| compound | space group | functional | remark | result | experimental value |
|---|---|---|---|---|---|
| Cs₂NiCoO₄ | I4̄, tetragonal | r2SCAN+U | - | maximum local magnetic moment 2.70 μB; μ_0M_s 0.08 T; energy by which FM order is favored over the best competing order -309 meV per magnetic atom | - |
| NiNb₃S₆ | P6₃22, hexagonal | PBE | - | maximum local magnetic moment 0.88 μB; μ_0M_s 0.00 T; abs(P(EF)) 0.0 %; energy by which FM order is favored over the best competing order -10 meV per magnetic atom | - |
| LiMnMo₂O₈ | C2/m, monoclinic | r2SCAN+U | - | maximum local magnetic moment 3.36 μB; μ_0M_s 0.00 T; energy by which FM order is favored over the best competing order -2 meV per magnetic atom | - |
| full-Heusler Fe₂VSi | - | PBE | - | maximum local magnetic moment 0.82 μB; μ_0M_s 0.00 T; abs(P(EF)) 0.0 %; energy by which FM order is favored over the best competing order -18 meV per magnetic atom | - |
| AgCoF₅ | C2/c, monoclinic | r2SCAN | - | maximum local magnetic moment 2.99 μB; μ_0M_s 0.00 T | - |
| SrCuO2 | Cmcm | r2SCAN | - | maximum local magnetic moment 0.50 μB; μ_0M_s 0.00 T; energy by which FM order is favored over the best competing order -87 meV per magnetic atom | - |
| PdCl₂ | P3̄m1, trigonal | r2SCAN+rVV10 | - | maximum local magnetic moment 1.23 μB; μ_0M_s 0.00 T; energy by which FM order is favored over the best competing order -13 meV per magnetic atom | - |
| K₂NaFeF₆ | Fm3̄m, cubic | r2SCAN+U | - | maximum local magnetic moment 4.09 μB; μ_0M_s 0.00 T; energy by which FM order is favored over the best competing order -1 meV per magnetic atom | - |
| Fe₃O₄ | I4₁/amd, tetragonal | r2SCAN+U | - | maximum local magnetic moment 4.00 μB; μ_0M_s 0.91 T; energy by which FM order is favored over the best competing order -104.3 meV per magnetic atom | Fe3O4 (Fd-3m): ordered moment 4 μB (powder, for Fe, 298 K, A (tetrahedral) site, room temperature uncertain), saturation magnetisation 0.599 T |
| GdCoC | P4₂/mmc, tetragonal | r2SCAN | - | maximum local magnetic moment 6.95 μB; μ_0M_s 0.00 T; abs(P(EF)) 0.0 %; energy by which FM order is favored over the best competing order -45 meV per magnetic atom | - |
| Ni₂Mn₃F₁₀ | C2/m, monoclinic | r2SCAN+U | the magnetic order is undecided | maximum local magnetic moment 4.25 μB; μ_0M_s 0.00 T; energy by which FM order is favored over the best competing order -21 meV per magnetic atom | - |
| CrIrF₆ | R3̄, rhombohedral | r2SCAN+U | - | maximum local magnetic moment 2.43 μB; μ_0M_s 0.37 T; energy by which FM order is favored over the best competing order 2 meV per magnetic atom | - |
| Mg₂NiRh₄PtB₂ | P4/mbm, tetragonal | r2SCAN | - | maximum local magnetic moment 1.04 μB; μ_0M_s 0.14 T; abs(P(EF)) 12 %; energy by which FM order is favored over the best competing order 21 meV per magnetic atom | - |
| NaBiTc₂O₆ | R32, rhombohedral | HSE06 | - | maximum local magnetic moment 1.61 μB; μ_0M_s 0.00 T; energy by which FM order is favored over the best competing order -224 meV per magnetic atom | - |
| K₂CoO₃ | C2/m, monoclinic | r2SCAN+rVV10 | - | maximum local magnetic moment 2.74 μB; μ_0M_s 0.00 T; energy by which FM order is favored over the best competing order -397 meV per magnetic atom | - |
| Sr2AgFeO6 | I4/m | r2SCAN+U | - | maximum local magnetic moment 3.16 μB; μ_0M_s 0.00 T; abs(P(EF)) 0.0 %; energy by which FM order is favored over the best competing order -33.7 meV per magnetic atom | - |
| FePO₄-II | - | HSE06 | - | maximum local magnetic moment 4.01 μB; μ_0M_s 0.00 T; energy by which FM order is favored over the best competing order -16 meV per magnetic atom | FePO4 (Pnma): ordered moment 4.15 μB (for Fe, at 2 K, by neutron diffraction, on a powder) |
| Co2Mn3O8 | C2/m | r2SCAN+U | - | maximum local magnetic moment 2.81 μB; μ_0M_s 0.26 T; energy by which FM order is favored over the best competing order -0.6 meV per magnetic atom | - |
| Ni3VS4 | P-43m | r2SCAN | - | maximum local magnetic moment 0.77 μB; μ_0M_s 0.24 T; abs(P(EF)) 73 %; energy by which FM order is favored over the best competing order 25 meV per magnetic atom | - |
| LuFe3Co2 | P6/mmm | r2SCAN | - | maximum local magnetic moment 2.81 μB; μ_0M_s 1.50 T; abs(P(EF)) 48 %; energy by which FM order is favored over the best competing order 126 meV per magnetic atom | - |
| MnCrTeI | P3̄m1, trigonal | r2SCAN+rVV10 | - | maximum local magnetic moment 4.48 μB; μ_0M_s 0.00 T; energy by which FM order is favored over the best competing order -249 meV per magnetic atom | - |
| 4H-BaMnO3 | P63/mmc | PBE | - | maximum local magnetic moment 2.27 μB; μ_0M_s 0.00 T; energy by which FM order is favored over the best competing order -140 meV per magnetic atom | BaMnO3 (P63cm): ordered moment 1.31 μB (for Mn, at 1.7 K, by neutron diffraction, on a powder) |
| Sc₆RhTe₂ | P6̄2m, hexagonal | r2SCAN | - | maximum local magnetic moment 0.10 μB; μ_0M_s 0.06 T; abs(P(EF)) 14 %; energy by which FM order is favored over the best competing order 2 meV per magnetic atom | - |
| FeVO₄ | Cc, monoclinic | r2SCAN+U | - | maximum local magnetic moment 3.89 μB; μ_0M_s 0.00 T; energy by which FM order is favored over the best competing order -109.6 meV per magnetic atom | FeVO4 (P-1): ordered moment 4.51 μB (for Fe, the largest of three sites, along the ellipse's major axis, at 2 K, by neutron diffraction) |
| MnRuP | P6̄2m, hexagonal | r2SCAN | - | maximum local magnetic moment 3.75 μB; abs(P(EF)) 62 % | - |
| RbMnCrF₆ | F4̄3m, cubic | PBE | - | maximum local magnetic moment 4.14 μB; μ_0M_s 0.68 T; energy by which FM order is favored over the best competing order 13 meV per magnetic atom | - |
| RbSb | Cmmm, orthorhombic | r2SCAN+rVV10 | - | maximum local magnetic moment 0.15 μB; μ_0M_s 0.00 T; abs(P(EF)) 0.0 % | - |
| Na₄Pb₅Mn₂Te₉ | I4/mmm, tetragonal | r2SCAN | - | maximum local magnetic moment 4.17 μB; μ_0M_s 0.00 T; energy by which FM order is favored over the best competing order -202 meV per magnetic atom | - |
| Cr₂GeAsO₈ | Imm2, orthorhombic | r2SCAN | - | maximum local magnetic moment 2.14 μB; μ_0M_s 0.00 T; energy by which FM order is favored over the best competing order -7 meV per magnetic atom | - |
| Fe₃Ir | P4/mmm, tetragonal | r2SCAN | - | maximum local magnetic moment 3.08 μB; μ_0M_s 2.18 T; abs(P(EF)) 12 %; energy by which FM order is favored over the best competing order 128.5 meV per magnetic atom | - |
| V₆O₅F₂ | R3̄m, rhombohedral | r2SCAN+U+rVV10 | - | maximum local magnetic moment 2.19 μB; μ_0M_s 0.00 T | - |
| VTeI | F-43m | r2SCAN | - | maximum local magnetic moment 2.13 μB; μ_0M_s 0.26 T; energy by which FM order is favored over the best competing order 81 meV per magnetic atom | - |